compound; space group; theory; volume [Å³ per atom]; experimental value
Ba4Ca8AlPb3; Cm; DFT-r2SCAN; 40; -
monoclinic KTaO3 (potassium tantalate); C2/c, monoclinic; DFT-HSE06; 16; KTaO3 (Pm-3m): volume = 12.69 Å³/atom (298 K, diffraction)
K2N2F; C2/m; BLYP; 20; -
tetragonal Fe4CoSb4; I4/m, tetragonal; DFT-PBEsol; 17; -